Computed values

At the r2SCAN meta-GGA level, PbMg₄Zn₁₄Sn₃Te₂O₃₂ (#5) shows a shear modulus μ of 64 GPa and an elastic modulus (E) of 169 GPa. At the r2SCAN meta-GGA level, La₅CoGa₂ (#55) shows a bulk modulus B of 43 GPa. According to r2SCAN+U, FeVO₃ (#148) has a site magnetic moment (max.) of 3.87 μB, a net magnetization of 0.69 T and a ferromagnetic stabilization energy relative to the lowest competing magnetic order of -182 meV per magnetic atom. In the lab, FeVO3 (phase not stated) shows a saturation moment per atom of 0.03 μB (4.2 K, at 11 kG, weak net moment, vibrating coil magnetometer). According to r2SCAN+rVV10, LiInTe₂ (#115) (face: (0 0 1)) has a weighted surface energy of the Wulff shape of 0.45 J m-2, a flatness of the crystal's equilibrium form of 1.35, an elongation of the equilibrium crystal habit of 1, a Wulff shape sphericity Ψ of 0.91, a formation energy of a 5-nanometer particle of -0.620 eV/atom and a relative area of the {001} form in the equilibrium morphology of 12 %. According to r2SCAN+rVV10, YZrGe2 (Pbcm) has a shear modulus μ of 66 GPa and an elastic modulus (E) of 163 GPa. According to r2SCAN+rVV10, a (13-1)-oriented surface of CuSn₂As₃ (#9) has a surface energy per unit area of 0.76 J m-2. According to r2SCAN+rVV10, a (110)-oriented surface of In₃AsSe₃ (#31) has a valence band maximum below the vacuum level of 5.98 eV. At the HSEsol level, HgInGaSnP₄ (#82) shows a calculated smallest direct gap of 1.23 eV, a mass density of 5.56 g/cm^3 and a formation energy ΔEcp relative to the most competing phases of 9 meV per atom. At the r2SCANh level, RbSr₂GdSn₁₂O₁₆ (#143) (remark: the magnetic order is undecided) shows a site magnetic moment (max.) of 6.91 μB, a net magnetization of 0.14 T and a ferromagnetic stabilization energy relative to the lowest competing magnetic order of 0.0 meV per magnetic atom. According to r2SCAN meta-GGA, Re₂₃OsAl₂₄Si₂₄ (#38) has a net magnetic moment μ of 0.00 μB/atom. According to HSE06+D3, BAs (#160) has a calculated smallest direct gap of 3.31 eV, a calculated band gap with SOC of 1.71 eV and a formation energy ΔEcp relative to the most competing phases of 7 meV per atom. In the lab, BAs (F-43m) shows a smallest direct gap of 4.12 eV (298 K, ellipsometry). In the lab, BAs (zincblende, F-43m) shows a band gap of 1.83 eV (single crystal, UV-Vis transmission). According to r2SCAN meta-GGA, a (310)-oriented surface of Sr₈Ti₇SiO₂₄ (#221) has a surface energy per unit area of 1.33 J m-2. At the r2SCAN+rVV10 level, the (110) surface of BaTaO3 (Pm-3m) shows a surface energy per unit area of 1.66 J m-2. At the r2SCAN meta-GGA level, Hf₅CuAu₃ (#107) shows an atomic volume of 19.2 Å³/atom. At the r2SCAN meta-GGA level, Li₂As₇Te₁₂ (#8) shows a mass density of 5.76 g/cm^3, a cohesive energy of the solid of 2.53 eV/atom and an electronic density of states at the Fermi level N(EF) of 0.307 per eV per atom. At the r2SCAN meta-GGA level, a neutral Ge vacancy in Mo2GeC (P63/mmc) (Ge-rich) shows a formation enthalpy of 0.98 eV. At the r2SCAN meta-GGA level, a (110)-oriented surface of Mn₃Co₄Al (#139) shows a surface energy per unit area of 2.24 J m-2. At the r2SCAN meta-GGA level, Zr₃CN₂ (#194) shows a shear modulus μ of 177 GPa and an elastic modulus (E) of 430 GPa. According to DFT (PBEsol), a (101)-oriented surface of TiTaFeCoAs₂ (#31) (spin-paired calculation) (remark: may be polar) has a surface energy per unit area of 2.26 J m-2. At the r2SCAN meta-GGA level, TcCu₄₈Ge₇ (#25) shows a formation energy per atom of 0.03 eV/atom. At the r2SCAN meta-GGA level, TaW₄ (#87) shows an atomic volume of 16.2 Å³/atom. According to r2SCAN+rVV10, In₄SiTe₄ (#205) has a formation energy per atom of -0.30 eV/atom. According to r2SCAN meta-GGA, Hf₃GeB₄ (#187) has a formation energy per atom of -0.93 eV/atom. According to HSE06 hybrid DFT, ZrTeO₅ (#14) has a calculated smallest direct gap of 4.23 eV. According to r2SCAN meta-GGA, InGaTa₄Te₄ (#55) has an elongation of the equilibrium crystal habit of 9.88, a flatness of the crystal's equilibrium form of 1.06, a fractional area of the dominant set of symmetry-equivalent faces on the Wulff polyhedron of 66 %, a weighted surface energy of the Wulff shape of 0.13 J m-2, a formation energy of a 5-nanometer particle of -0.328 eV/atom and a Wulff shape sphericity Ψ of 0.57. According to r2SCAN+rVV10, La₈CuTe₇ (#225) has a formation energy per atom of -1.61 eV/atom. At the r2SCAN+rVV10 level, a (310)-oriented surface of HgZnBeTe₃ (#20) shows a valence band maximum below the vacuum level of 5.37 eV. According to r2SCAN+U, a (10-4)-oriented surface of Magnéli phase Ti₉O₁₇ has a cation-site H₂O adsorption energy of -1.62 eV, a cation-site NH₃ adsorption energy of -1.67 eV and a relative energy of adsorption ΔEad(H₂O) − ΔEad(NH₃) at a surface metal or metalloid ion of 0.05 eV. At the r2SCAN meta-GGA level, NaNb8C6S4 (P2/m) shows a mass density of 5.92 g/cm^3, a cohesive energy of the solid of 6.71 eV/atom and an electronic density of states at the Fermi level N(EF) of 0.114 per eV per atom. At the r2SCAN meta-GGA level, a (1-11)-oriented surface of In₁₄Ge₆TeS₂₈ (#2) shows a surface energy per unit area of 0.25 J m-2. According to r2SCAN+rVV10, Lu2Mg2Si2Te (R-3m) has an atomic volume of 23.6 Å³/atom. At the r2SCAN+rVV10 level, ScGaS₃ (#159) shows an E_exf (no vdW term) of 7.9 meV/Å^2.